According to HSE06, Ga<sub>7</sub>As<sub>6</sub>Bi (space group I-4m2) has a calculated smallest direct gap of 0.469 eV.
According to SCAN, NaBTiO<sub>4</sub> (space group I-4) (remark: doubtful) has a directional harmonic mean hole mass ⟨1/m<sub>h</sub>*⟩⁻¹ of 3.652 m_0.
According to HSE06, MnAlF5 (space group Immm) (+2.4% biaxial strain in the (100) plane) has a volume per atom of 12.8 A^3/atom. As measured, unstrained MnAlF5 (Cmcm) has a volume of 12.03 Å³/atom (diffraction).
At the PET-OMat-S (machine-learned potential) level, AgGaTe<sub>2</sub> (silver gallium telluride) (space group R3m) (remark: without LO-TO splitting) shows a maximum zone-center phonon frequency (no LO-TO splitting) of 201 cm^-1.
According to r2SCAN, MgIn<sub>2</sub>SeS<sub>2</sub>Te (space group P1) has a total (electronic + ionic) dielectric constant of 9.0.
At the MACE-MPA-0 (machine-learned potential) level, Cu<sub>2</sub>NiSiO<sub>4</sub> (space group P2/m) (+1.6% uniaxial strain along [001], other dimensions held) shows an E(ε) − E(0) of 3.373 meV per atom and an applied uniaxial stress (σ > 0 for tension) of 6.322 GPa.
At the r2SCAN level, Ti<sub>3</sub>NbPd<sub>8</sub> (space group Immm) (remark: doubtful: the cell and its end members may not have kept one structure) shows an enthalpy of mixing ΔH<sub>mix</sub> from the I4/mmm end members NbPd<sub>2</sub> and TiPd<sub>2</sub> of -8.300 meV per atom.
At the HSE06 level, CaZrP (space group P4/nmm) shows a D(E) averaged from about 0.2 eV below to about 0.2 eV above E<sub>F</sub> of 0.207 states/eV per atom.
According to rev-vdW-DF2, SnTe (tin telluride) (space group P4<sub>2</sub>/mmc) (remark: doubtful) has an avg. Fermi velocity v<sub>F</sub> of 5.253 10⁵ m/s.
According to HSE06, Ta<sub>5</sub>Mo (space group P-1) has a volume per atom of 17.6 A^3/atom.
According to r2SCAN, MoRu<sub>7</sub> (space group Fmm2) has a ρ(300 K) of 12.2 μΩ·cm.
According to GFN1-xTB (tight binding), GeSi<sub>9</sub> (space group I-4) (remark: without LO-TO splitting) has a maximum zone-center phonon frequency (no LO-TO splitting) of 441 cm^-1.
At the r2SCAN level, Mg<sub>6</sub>Ga<sub>3</sub>Si<sub>2</sub>Ge (space group C2) shows a volume per atom of 19.3 A^3/atom.
At the N12 level, Cs2AgAuTe2 (space group P-6m2) (remark: without LO-TO splitting) shows a maximum zone-center phonon frequency (no LO-TO splitting) of 134 cm^-1.
At the HSE06 level, In4AsPSb2 (space group I-4) shows a calculated electronic band gap of 0.49 eV.
According to PBEsol, Ru<sub>2</sub>Rh<sub>4</sub>In<sub>5</sub>Ga (space group I4mm) (remark: without LO-TO splitting) has a maximum zone-center phonon frequency (no LO-TO splitting) of 233 cm^-1.
According to DSH, Rb<sub>2</sub>LiBi (space group Cmcm) (-2% biaxial strain in the (001) plane) has a calculated electronic band gap of 1.27 eV.
At the r2SCAN level, NiIn<sub>2</sub> (space group P4/mmm) shows a volumetric mass density of 8.159 g/cm^3, an average nearest-neighbor distance ⟨d<sub>NN</sub>⟩ of 2.673 Å, a lattice constant a of 4.444 Å, a lattice constant c of 2.971 Å and an average of the 10 shortest interatomic distances from the Ni site of 2.733 Å.
According to HSE06, Y3Pt2Zn (space group P4/mmm) (on the lattice of Y3Co2Zn) has a D(E) averaged from about 0.2 eV below to about 0.2 eV above E<sub>F</sub> of 0.540 states/eV per atom.
At the AM05 level, Th3P4-type zirconium(IV) nitride (+0.5% biaxial strain in the (110) plane) shows an E(ε) − E(0) of 0.747 meV per atom and a mean biaxial stress (tension positive) of 2.348 GPa.
At the r2SCAN level, GaBiS<sub>2</sub> (space group P2/c) (on the lattice of AlBiS2) shows a D(E) averaged from about 0.2 eV below to about 0.2 eV above E<sub>F</sub> of 0.115 states/eV per atom.
At the GFN1-xTB (tight binding) level, InAl<sub>2</sub>As<sub>3</sub> (space group Imm2) (remark: without LO-TO splitting) shows a maximum zone-center phonon frequency (no LO-TO splitting) of 374 cm^-1.
At the r2SCAN level, Sr2In (space group I4/mmm) shows a ρ(300 K) of 33.7 μΩ·cm.
According to WC, D022 TaNi3 (space group I4/mmm) (-1.2% biaxial strain in the (001) plane) has a calculated electronic band gap of 0.00 eV.
According to r2SCAN, In3As2S (space group P-3m1) has a volume per atom of 22.6 A^3/atom.
According to PBEsol+SOC, MgPb<sub>2</sub>I<sub>6</sub> (space group C2/m) has a calculated electronic band gap of 1.77 eV.
At the PBEsol level, Al4P3Sb (space group Amm2) (-2.4% uniaxial strain along [100]) shows a lowest zone-center optical phonon frequency (negative if imaginary) of 51.06 cm^-1, a κ<sub>l</sub>,avg (300 K) of 27.42 W/(m K) and a direction-averaged lattice contribution to the thermal conductivity at 300 K with every element isotopically pure of 27.72 W/(m K).
According to PBEsol, SbTeSe (space group P-1) has a volume per atom of 28.7 A^3/atom.
According to r2SCAN+SOC, AgCuGa<sub>2</sub>Te<sub>2</sub>S<sub>2</sub> (space group C2) (remark: doubtful: it includes the strain energy of another functional's geometry) has a formation energy per atom of -0.46 eV/atom.
According to HSE06, CdTa<sub>3</sub>B<sub>8</sub> (space group P6/mmm) (remark: doubtful: it includes the strain energy of another functional's geometry) has a formation energy per atom of -0.44 eV/atom.
At the BEEF-vdW level, TaCu (space group Cmcm) (on the lattice of TaIr) shows a D(E) averaged from about 0.2 eV below to about 0.2 eV above E<sub>F</sub> of 1.241 states/eV per atom and an avg. Fermi velocity v<sub>F</sub> of 2.290 10⁵ m/s.
At the r2SCAN level, B3 zinc oxide (+4.5% uniaxial strain along [001]) shows an E(ε) − E(0) of 4.734 meV per atom and an applied uniaxial stress (σ > 0 for tension) of 2.999 GPa.